[HSE06@PBE] CdZn₂Te₃(112̄0) (P3m1), 6.7 Å thick: computed bandgap = 2.35 eV
[DFT (PBE)] Ru₃Rh (P6̄m2), substitutional gold on the ruthenium site (next to 12 Ru), 8.33% Au doping, -0.5% biaxial strain in the (0001) plane: DOS near E_F (about ±0.4 eV) = 1.147 states/eV per atom
[PBE+D3(BJ)] In₂Ga₂Se₃Te (P3m1), substitutional sulfur on the selenium site (site 1 of 3), 1/12 substitution: substitution energy E_sub = -0.26 eV
[DFT (PBEsol)] PbSnSe₂ (R3̄m), neutral lead antisite on the tin site, supercell size: 28 atoms: average nearest-neighbor outward relaxation at the defect site = 0.047 Å, maximum displacement of a host atom from its unrelaxed position = 0.050 Å
[DFT (LDA)] Sb2O2BrI (P4mm), sheet, 1 layer: hole conductivity effective mass (directional harmonic mean) = 0.392 m0
[DFT (PBE)] FeSi-type RuSi (P213), (001) surface, 7.1 Å film: mean NN distance = 2.430 Å, film thickness (nucleus to nucleus) = 5.481 Å, shortest interatomic distance = 2.419 Å
[DFT (LDA)] β-Sn₃N₄(0001), 3.4 Å thick (remark: doubtful: it includes the strain energy of another functional's geometry): surface energy per unit area = 1.01 J/m^2
[DFT (PBE)] Y₂ScInN₄ (Cm): hole conductivity effective mass (directional harmonic mean) = 0.552 m0, Voigt–Reuss–Hill shear modulus = 95.18 GPa, Young's modulus (Voigt–Reuss–Hill average) = 238.4 GPa, Poisson's ratio (Hill) = 0.252, isotropic aggregate V_P = 6.909 km/s
[r2SCAN+SOC] cubic Laves phase YAl₂ (remark: doubtful): DOS near E_F (about ±0.4 eV) = 0.453 states/eV per atom
[SevenNet-l3i5 (machine-learned potential)] In₂PAs (P4̄m2), neutral indium antisite on the arsenic site, 32-site supercell, all Δμ = 0 relative to the elemental phases: defect formation energy = 1.64 eV
[DFT (PBEsol)] rock-salt RbH: volume per atom = 26.0 A^3/atom [experimental value: volume 27.50 Å³/atom (diffraction)]
[DFT (PBE)] LaRhSi₃ (I4mm) (remark: doubtful: it includes the strain energy of another functional's geometry): ΔE_f = -0.83 eV atom⁻¹
[DFT (PBEsol)] NbW₃C₄ (Pm3̄m): ΔE_f = -0.02 eV atom⁻¹
[DFT (r2SCAN)] SnGeS₃Se (C2/m): bulk modulus K = 49 GPa
[DFT (PBEsol)] MnNbAs₂ (P3̄m1): DOS near E_F (about ±0.2 eV) = 0.617 states/eV per atom, mean magnitude of the group velocity on the Fermi surface = 3.046 10⁵ m/s, spin polarization ratio near the Fermi energy = -22.21 %, maximum local spin moment = 2.239 Bohr magnetons
[RPBE+U] VO₂(R), neutral oxygen monovacancy, supercell size: 24 atoms: DOS near E_F (about ±0.4 eV) = 0.126 states/eV per atom, spin polarization ratio near the Fermi energy = 98.36 %, net spin magnetisation per cell = 10 Bohr magnetons, maximum local spin moment = 1.465 Bohr magnetons